Simulation summary

C7H4BrNS (space group No. 4) (pressurized to 4.5 GPa) was studied in HSE06+D3, where its longest distance from Br to its first shell of neighbours equals 1.879 Å and its change in volume equals -21.09 %. Within DFT-HSE06, HfZr2Pt4As4 (space group No. 121) is found to have a volume of 20.5 Å³ per atom. CClN (space group No. 107) was studied in AFQMC, where its cohesive energy equals 4.217 eV/atom. Within PBEsol+DMFT, FeMgSe (space group No. 164) is found to have a theoretical band gap of 0.00 eV. L12 YTl3 was studied in LDA+SOC, where its mean Fermi velocity equals 6.063 10⁵ m/s. Within DFT-HSE06, KZnCdBO3Cl2 (space group No. 146) (pressurized to 0.5 GPa) is found to have a lattice constant a of 5.087 Å, a lattice constant c of 27.14 Å, a density of 2.840 g/cm³, a mean distance to the nearest neighbour of 1.947 Å and a mean distance from the K site to its 6 nearest neighbours of 3.221 Å. UAgSi (space group P63/mmc) was studied in DFT (LDA), where its density of states within about 0.2 eV of the Fermi level equals 1.529 states/eV per atom, its spin polarisation near the Fermi level equals 22.33 % and its largest spin moment on one atom equals 1.897 μB. K2CdTiO4 (space group No. 82) was studied in MACE-MPA-0 (machine-learned potential) (remark: doubtful: it relaxed to a cell whose proportions differ from the given one's by over 8%), where its shear modulus (Hill average) equals 12.40 GPa, its Young's modulus (Hill average) equals 33.71 GPa, its elastic constant C11 equals 87.80 GPa, its elastic constant C12 equals 29.98 GPa, its elastic constant C13 equals 42.14 GPa and its elastic constant C33 equals 35.46 GPa. Hg4SeSTe2 (space group No. 82) was studied in DFT-r2SCAN, where its density equals 7.699 g/cm³, its mean distance to the nearest neighbour equals 2.667 Å, its lattice constant a equals 6.319 Å, its lattice constant c equals 12.62 Å and its mean distance from the Hg site to its 4 nearest neighbours equals 2.739 Å. Hg3ZnS4 (space group P-43m) (P-42m order) was studied in Stillinger-Weber (force field), where its energy relative to the P-43m order equals 0.000 meV/atom. Within DFT-r2SCAN, Pd5PbP (space group No. 123) is found to have a formation energy of -0.44 eV per atom. Within r2SCAN+D3(BJ), A7 P (space group R-3m) (-2% biaxial strain in the (0001) plane) is found to have a strain normal to the (0001) plane of 1.482 %. CoZr4N5 (space group No. 87) (ferromagnetic (001) sheets with alternating magnetization) was studied in r2SCAN+rVV10 (remark: doubtful: it includes the strain energy of another functional's geometry), where its energy relative to the ferromagnetic start equals 33.92 meV per Co atom. CsHF2 (space group No. 194) was studied in DFT-r2SCAN, where its theoretical smallest direct gap equals 6.970 eV. Ti4RuCo4Ni (space group P4/mmm) (+0.75% biaxial strain in the (001) plane) was studied in DFT-r2SCAN, where its lattice constant a equals 3.038 Å, its lattice constant c equals 13.85 Å, its density equals 7.629 g/cm³, its mean distance to the nearest neighbour equals 2.518 Å, its shortest distance from Ru to its first shell of neighbours equals 2.646 Å and its longest distance from Ru to its first shell of neighbours equals 3.038 Å. Within MACE-MPA-0 (machine-learned potential), CuGe2As3 (space group No. 9) (pressurized to 1 GPa) is found to have a volume of 22.1 Å³ per atom. Within DFT-PBEsol, Zr4C2NO (space group No. 166) is found to have a formation energy of -1.70 eV per atom. Pd5Hg (space group No. 123) was studied in PET-OMAD-S (machine-learned potential), where its bulk modulus equals 174 GPa. Y4SiGeS2 (space group Cmmm) was studied in DFT-r2SCAN, where its volume equals 23.3 Å³ per atom. Zr3Ge4 (space group No. 63) was studied in MACE-MPA-0 (machine-learned potential), where its bulk modulus equals 116 GPa. Within HSE06+D3(BJ), phenanthrene (C14H10) (remark: without LO-TO splitting) is found to have a highest zone-center phonon frequency of 3241 cm⁻¹. Measurements on it find a highest zone-centre phonon of 3088 cm⁻¹ (295 K, Raman scattering). Within DFT (LDA), NaAg2YCl6 (space group No. 146) (remark: doubtful) is found to have a hole mass (harmonic mean over directions) of 1.659 m_e. Within rev-vdW-DF2, YGaO3 (space group No. 99) (remark: without LO-TO splitting) is found to have a highest zone-center phonon frequency of 647 cm⁻¹. BaSrRhSi (space group R3m) was studied in DFT-PBEsol, where its volume equals 32.6 Å³ per atom. Within DFT-r2SCAN, TaIr2Al3 (space group P4/mmm) is found to have a formation energy of -0.81 eV per atom. Within rev-vdW-DF2, YSeF (space group No. 12) is found to have a lowest optical phonon at the zone centre (negative if imaginary) of 72.96 cm⁻¹. Within r2SCAN+D4, C6N6O3 (space group P21) is found to have a theoretical smallest direct gap of 3.050 eV. Ag5Au2 (space group I4/mmm) was studied in DFT-r2SCAN, where its bulk modulus equals 115 GPa. Within PBEsol+DMFT, RhBiSe (space group No. 198) (pressurized to 1.5 GPa) is found to have a largest lasting moment of a d shell in the paramagnet of 0.000 μB and a largest instantaneous moment of a d shell of 1.159 μB. Within SG4, BaSrP2F10 (space group No. 44) (remark: doubtful: it includes the strain energy of another functional's geometry) is found to have a formation energy of -2.82 eV per atom. Pd3Co (space group P63/mmc) (+0.75% biaxial strain in the (0001) plane) was studied in DFT (LDA), where its density of states within about 0.2 eV of the Fermi level equals 1.447 states/eV per atom, its spin polarisation near the Fermi level equals -74.01 % and its largest spin moment on one atom equals 2.110 μB. Experiment gives unstrained Pd3Co (phase not stated) an ordered moment of 1.92 μB (for Co, neutron diffraction). Within DFT-r2SCAN, Sr4Te3S (space group No. 221) (uniaxial ε_[001] = +2%, ε_⊥ = 0) is found to have an energy relative to the unstrained cell of 3.530 meV/atom and a uniaxial stress, positive in tension of 1.542 GPa.